First-principles data

| Formula | Symmetry | Case | Method | Remark | Result | expt. |
|---|---|---|---|---|---|---|
| Zn5SSe3Te | No. 160 | - | PBEsol+U | - | mean electron effective mass 0.12 m_e | - |
| Na4Ag2BrCl5 | No. 65 | - | PET-OMat-S+D3(BJ) (machine-learned potential) | - | bulk modulus 33 GPa | - |
| SnPb3SSe2Te | Pmm2 | - | PBEsol | - | volume 28 Å³/atom | - |
| LaScV2O8 | No. 119 | - | PET-MAD-S 1.6 (machine-learned potential) | - | volume 13 Å³/atom | - |
| Zr2N2Se | No. 194 | ε_biax = -1% in the (0001) plane | HISS | - | calculated band gap 1.6 eV | - |
| wurtzite-derived Mg2PN3 | - | ε_[001] = -0.5%, uniaxial | SOGGA11-X | - | calculated band gap 7.2 eV | unstrained Mg2PN3 (Cmc21): band gap = 5.3 eV (powder, N K-edge X-ray emission and absorption spectroscopy) |
| AcLaTl2Se3S | No. 6 | - | MACE-MPA-0 (machine-learned potential) | - | volume 34 Å³/atom | - |
| ZrGaAl2 | No. 69 | - | r2SCAN | - | volume 17 Å³/atom | - |
| WInO4 | No. 14 | ε_[100] = -1.2%, uniaxial | PBEsol | without LO-TO splitting | highest zone-center phonon frequency 765 cm-1 | - |
| V4GaPb | No. 123 | - | HSE06 | - | calculated band gap 0.0 eV | - |
| ordered Sr0.5Ca0.5O | No. 123 | - | MACE-MPA-0 (machine-learned potential) | - | formation energy -2.9 eV/atom | - |
| LaAlB2O6 | No. 148 | - | PBEsol | - | elastic Debye temperature 549.4 K | - |
| RuCu2Al3 | No. 123 | - | PBEsol | - | volume 13 Å³/atom | - |
| In2AlAs2Sb | No. 44 | - | PBEsol | - | bulk modulus 55 GPa | - |
| ringwoodite (Mg2SiO4) | - | ε_biax = +2% in the (110) plane | r2SCAN | without LO-TO splitting | highest zone-center phonon frequency 811 cm-1 | unstrained Mg2SiO4 (spinel, Fd-3m): highest zone-centre phonon = 837 cm⁻¹ (powder, micro-Raman) |
| Hf4N | Cmmm | - | SCAN+rVV10 | - | formation energy -0.8 eV/atom | - |
| KRuF6 | No. 148 | - | r2SCAN | doubtful | calculated band gap 2.2 eV | - |
| Ta5Si | R-3m | - | HSE06 | - | volume 18 Å³/atom | - |
| GaAsS4 | No. 82 | pressurized to 1.5 GPa | HSE06 | - | calculated smallest direct gap 3.229 eV | - |
| LaY3Pd4O10 | No. 6 | ε_biax = +1.2% in the (001) plane | LDA | - | calculated band gap 1.1 eV | - |
| Cu2HgSnS2Se2 | No. 5 | - | PBEsol | - | bulk modulus 68 GPa | - |
| Nb2VC3 | No. 123 | - | HISS | - | calculated band gap 0.0 eV | - |
| Ga4AlAs3N2 | C2 | at 16 GPa | r2SCAN | - | calculated band gap 1.2 eV | - |
| CdMgZn2Te4 | No. 82 | - | r2SCAN+D3(BJ) | - | mean electron effective mass 0.14 m_e | - |
| HgAlSBr | No. 156 | - | r2SCAN | - | mean electron effective mass 0.37 m_e | - |
| Hf3Si2 | No. 127 | - | r2SCAN | without LO-TO splitting | highest zone-center phonon frequency 418 cm-1 | - |
| LaYCu2 | No. 123 | - | PBEsol | - | formation energy -0.1 eV/atom | - |
| ordered MnS0.75Te0.25 | No. 8 | using the Cd4S3Te cell parameters | PBEsol+DMFT | - | largest lasting moment of a d shell in the paramagnet 4.865 μB; largest instantaneous moment of a d shell 4.879 μB | - |
| In3Al3Sb2As4 | No. 156 | pressurized to 1 GPa | PBEsol | - | lowest optical phonon at the zone centre (negative if imaginary) 28.22 cm⁻¹ | - |
| NiPdAg2O4 | No. 10 | - | Hartree-Fock | - | calculated band gap 10.6 eV | - |
| ordered Ge0.2Si0.8C | No. 44 | - | PBEsol | - | calculated smallest direct gap 1.259 eV | - |
| KCuI2 | No. 122 | - | PBEsol | doubtful: it relaxed to a cell whose proportions differ from the given one's by over 8% | hole mass (harmonic mean over directions) 0.742 m_e; elastic constant C11 37.22 GPa; elastic constant C12 18.68 GPa; elastic constant C13 12.86 GPa; elastic constant C33 11.87 GPa | - |